Simulation summary

With DFT-PBEsol, we obtain for keatite (silica) (-4.5% uniaxial strain along [110], other dimensions held) a calculated lowest direct band-gap energy E_dir of 5.684 eV. Experimentally, unstrained SiO2 (P42/mnm) has an optical gap of 8.75 eV (single crystal, 290 K, optical absorption threshold).
Calculations on RaAgSF [P4/nmm] (+3% uniaxial strain along [001]) with hybrid DFT (HSE06) yield a calculated lowest direct band-gap energy E_dir of 2.233 eV, a direction-averaged hole mass mh (harmonic mean) of 0.810 mₑ, a strain energy per atom of 2.659 meV/atom and a tension-positive uniaxial stress of 1.324 GPa.
Calculations on HfSSe [P6_3mc] with hybrid DFT (HSE06) yield a calculated band gap of 1.5 eV.
Calculations on Nb3WMo3 [Fmm2] with DFT (r2SCAN) yield a largest Nb–ligand distance in the first coordination shell of 3.330 angstrom.
With HSE06+D3, we obtain for In2GaSe2S [P3m1] a cell parameter a of 3.882 angstrom, a c-axis lattice parameter of 25.09 angstrom, a crystallographic density Dx of 4.963 g/cm3, a mean nearest-neighbour (NN) spacing of 2.540 angstrom, a minimum distance from S to its nearest neighbors of 2.515 angstrom and a largest S–ligand distance in the first coordination shell of 2.518 angstrom.
Calculations on Ba2SnTe3 [P-3m1] with DFT-PBEsol yield an elastic constant C33 of 53.07 GPa, an elastic constant C44 of 31.39 GPa, a Poisson's ratio νH in the Hill approximation of 0.277, a longitudinal wave velocity of the polycrystalline aggregate of 3.298 km s⁻¹, an aggregate shear-wave velocity VS of 1.832 km s⁻¹ and a Debye temperature ΘD from the average sound velocity of 180.2 K.
With SCAN, we obtain for FeNiMn2O6 [R3] (remark: not the ground state; doubtful: it includes the strain energy of another functional's geometry) a formation energy from the elements of -1.9 eV atom⁻¹.
Calculations on BaLa2Nb2O9 [I4/mmm] (-1% uniaxial strain along [100]) with hybrid DFT (HSE06) yield a c-axis lattice parameter of 25.24 angstrom, a crystallographic density Dx of 6.275 g/cm3, a mean nearest-neighbour (NN) spacing of 2.111 angstrom, a minimum distance from O to its nearest neighbors of 1.828 angstrom, a largest O–ligand distance in the first coordination shell of 2.348 angstrom and an avg. transverse strain εT of 0.331 %.
Calculations on HfZrPt2Pd4 [P4/mmm] (-1.6% biaxial strain in the (110) plane) with DFT-PBEsol (remark: doubtful: the average over energy may be far from the value at the Fermi level itself, and can even change the other way) yield a N(E) within ~0.2 eV of EF of 0.227 states/eV per atom.
With AM05, we obtain for CuGaBr4 [I-4] a CBM effective mass of 0.54 mₑ.
Calculations on MnFe15 [Pm-3m] with DFT-PBEsol yield an average volume per atom of 11 Å3/atom.
Calculations on Ba2ScTaO6 [P4/mmm] (-1% uniaxial strain along [001]) with DFT-PBEsol yield a cell parameter a of 4.093 angstrom, a c-axis lattice parameter of 8.195 angstrom, a crystallographic density Dx of 7.215 g/cm3, a mean nearest-neighbour (NN) spacing of 2.160 angstrom, a minimum distance from O to its nearest neighbors of 1.939 angstrom and a largest O–ligand distance in the first coordination shell of 2.159 angstrom.
Calculations on BaTiP2 [Cmcm] with MACE-MPA-0+D3(BJ) (machine-learned potential) yield an average volume per atom of 23 Å3/atom.
Calculations on FeCoNi3 [R3m] with MEAM (force field) yield an average volume per atom of 11 Å3/atom.
Calculations on CaRhAs [P2_13] with SevenNet-0 (machine-learned potential) (remark: without LO-TO splitting) yield an ω_max(Γ) of 256 cm-1.
Calculations on La4Zn3 [R-3] with hybrid DFT (HSE06) yield a N(E) within ~0.4 eV of EF of 0.933 states/eV per atom.
With SevenNet-0 (machine-learned potential), we obtain for Ni6Zn2N [P4/mmm] a lowest optical-branch frequency at the BZ center (negative for an imaginary mode) of 107.5 cm-1.
With rVV10, we obtain for C22H15Br2O6P [P1] an arithmetic mean of the Voigt and Reuss shear moduli of 4.59 GPa, a Young's modulus (Voigt–Reuss–Hill average) of 12.38 GPa and a Poisson's ratio νH in the Hill approximation of 0.348.
With DFT (LDA), we obtain for CBrN [Imm2] a lowest optical-branch frequency at the BZ center (negative for an imaginary mode) of 123.4 cm-1.
Calculations on Ta2W9Mo [P-3m1] (-1.6% biaxial strain in the (11-20) plane) with DFT (r2SCAN) yield a cell parameter a of 4.465 angstrom, a c-axis lattice parameter of 10.90 angstrom, a crystallographic density Dx of 18.37 g/cm3, a mean nearest-neighbour (NN) spacing of 2.703 angstrom, a minimum distance from Mo to its nearest neighbors of 2.689 angstrom and a largest Mo–ligand distance in the first coordination shell of 2.763 angstrom.
Calculations on CaRu2S5O [Cm] with DFT-PBEsol yield an average volume per atom of 16 Å3/atom.
With hybrid DFT (HSE06), we obtain for Al2Ru [P4/mmm] a calculated band gap of 0.0 eV. Experimentally, Al2Ru (Fddd) has a band gap of 0.3 eV (polycrystal, 95% dense, Arrhenius fit of resistivity above 500 K).
With r2SCAN+rVV10, we obtain for NaYO2 [R-3m] an average volume per atom of 14 Å3/atom. In the lab, NaYO2 (C2/c) shows a volume of 13.62 Å³/atom (diffraction).
Calculations on In3GaAs3Sb [Amm2] with DFT (r2SCAN) yield a crystallographic density Dx of 5.523 g/cm3, a mean nearest-neighbour (NN) spacing of 2.576 angstrom, a cell parameter a of 4.329 angstrom, a lattice parameter b of 8.633 angstrom, a c-axis lattice parameter of 12.24 angstrom and an average nearest-neighbor distance at the 4-coordinate As site of 2.623 angstrom.